DFT results

| Crystal | Space group | Case | Method | Remark | Result | lab value |
|---|---|---|---|---|---|---|
| NaLi2SeCl | I4mm | - | GGA-PBEsol | - | mh* (harmonic average over directions) 1.029 m₀ | - |
| tin monocarbide (SnC) | P3m1 | +2.4% biaxial strain in the (0001) plane, other dimensions held | r2SCAN+D3(BJ)-ATM | - | calculated Eg 0.71 eV | - |
| ordered Mg0.2Zn0.8Se0.4S0.2Te0.4 | Cm | - | SCAN+rVV10 | doubtful: it includes the strain energy of another functional's geometry | mixing enthalpy with respect to Cm MgZn4Se3Te2 and Cm MgZn4S3Te2 2.190 meV/atom | - |
| Co2Si2Ti | I4/mmm | - | HSE12s | - | minimum optical phonon frequency ω_min at the Γ point (imaginary modes negative) 171.0 cm^-1 | - |
| BaBi2OSr3 | Immm | - | PBEsol+D3 | - | transverse elastic wave velocity in the polycrystal 1.962 km/s; Debye temperature derived from elastic moduli 205.0 K | - |
| Mo3S2Se6Sn | P3m1 | - | HSE06+D3(BJ) | - | average volume per atom 19.3 Å³/atom | - |
| N6Ta4VZr | P-6 | - | r²SCAN | - | DOS within ~0.4 eV of EF 0.161 states/eV per atom | - |
| AgInSnSe4 | I-4 | - | r²SCAN | - | E_f -0.49 eV/atom | - |
| Cu2LaO4Sc | P-3m1 | on the lattice of YScCu2O4 | HSE | - | calculated direct band gap 3.487 eV | - |
| Ba4Br3I2P | Cm | - | r²SCAN | - | E_f -2.19 eV/atom | - |
| merenskyite (palladium ditelluride) | - | -1.5% uniaxial strain along [0001] | TM | - | calculated Eg 0.00 eV | unstrained PdTe2 (P-3m1): band gap = 0 eV (a metal, no gap) |
| BiNbRu | F-43m | - | r²SCAN | - | total (electronic + ionic) dielectric constant 38.6 | - |
| RbPbTlBr6 | P312 | - | HSE | - | average volume per atom 41.5 Å³/atom | - |
| ClFILa | R3m | - | LDA | doubtful | mh* (harmonic average over directions) 0.837 m₀ | - |
| Mg4O3Te5 | R3 | - | SCAN | doubtful: it includes the strain energy of another functional's geometry | E_f -1.07 eV/atom | - |
| Mo4GaGeC2 | P-6m2 | - | LDA | - | calculated Eg 0.00 eV | - |
| ordered Cd0.25Hg0.75S0.75Se0.25 | R3m | - | r2SCAN+rVV10 | - | average volume per atom 26.3 Å³/atom | - |
| Al3BN4 | P-43m | +0.5% biaxial strain in the (110) plane | LDA | - | average volume per atom 9.1 Å³/atom | - |
| ordered Cd0.2Zn0.8S0.8Se0.2 | R3m | - | r²SCAN | - | electron effective mass m* 0.17 m₀ | - |
| D019 GeMn3 | - | +2.4% biaxial strain in the (0001) plane, other dimensions held | PET-OMat-S (machine-learned potential) | - | energy relative to the unstrained structure 6.822 meV/atom; average in-plane stress (σxx + σyy)/2 (tensile > 0) 3.444 GPa | - |
| MoNbW4 | C2/m | - | r²SCAN | - | minimum first-shell coordination distance d_min of Nb 2.752 Å; largest Nb–ligand distance in the first coordination shell 2.773 Å | - |
| LaN2Rh2Sr | P-4m2 | - | PBEsol+DMFT | - | long-time d-shell moment in the paramagnet (maximum over sites) 0.068 μB; largest instantaneous d-electron local moment 1.237 μB; quasiparticle mass renormalisation 1.102 | - |
| KSe8 | I-4m2 | - | GGA-PBEsol | doubtful: it relaxed to a cell whose proportions differ from the given one's by over 8% | DOS within ~0.4 eV of EF 0.414 states/eV per atom; highest zone-center phonon frequency of the computed cell 294.2 cm^-1 | - |
| Au2NbV | P4/mmm | +0.75% biaxial strain in the (110) plane | HSE03 | - | DOS within ~0.2 eV of EF 0.741 states/eV per atom; ⟨vF⟩ 3.937 10⁵ m/s; energy relative to the unstrained structure -0.142 meV/atom; average in-plane stress (σxx + σyy)/2 (tensile > 0) 0.696 GPa | - |